Computed values

rVV10 run on α-quartz SiO2 (P3121) finished: V/N = 13 Å³ per atom; vs experiment: volume = 12.55 Å³/atom (diffraction)